RbLiCdS2 (C2/m) was studied in PET-OMAD-S (machine-learned potential), where its volume per atom equals 25 Å3/atom.

Measurements on Mg3BN3 (P63/mmc) find a volume of 12.46 Å³/atom (diffraction). Within MACE-MPA-0 (machine-learned potential), tetragonal Mg₃BN₃ (P4/mmm, No. 123) is found to have a volume per atom of 11 Å3/atom.